Simulation summary

WSnO4 in Pnna by DFT-r2SCAN (remark: has imaginary modes; without LO-TO splitting) => maximum zone-center phonon frequency (no LO-TO splitting) 974 cm-1 [expt.: highest zone-centre phonon 778 cm⁻¹ (powder, micro-Raman spectroscopy)]
VNaSi2O6 pyroxene by r2SCAN+U => c_V(298 K) 0.728 J/g·K
BeMgTe2 in Pmn21 by r2SCAN and r2SCAN+rVV10 => largest linear electro-optic coefficient 0.91 pm/V, maximum n³r 13.3 pm/V, max. EO figure of merit n³r/ε_r (ε_r parallel to the field) 1.67 pm/V
YAuTe2 in R3m by r2SCAN+rVV10 => vibrational Helmholtz free energy at 50 K 17 meV per atom, vibrational Helmholtz free energy at 100 K 9 meV per atom, vibrational Helmholtz free energy at 200 K -23 meV per atom, vibrational Helmholtz free energy at 298 K -66 meV per atom, vibrational Helmholtz free energy at 600 K -242 meV per atom, vibrational Helmholtz free energy at 1000 K -537 meV per atom